iridium(IV) sulfide [#62]
functional: HSEsol
a-axis lattice constant: 19.581 Å
b: 3.550 Å
c: 5.579 Å
experiment: a = 19.791, b = 3.567, c = 5.624 Å (diffraction, on the paper's own axes)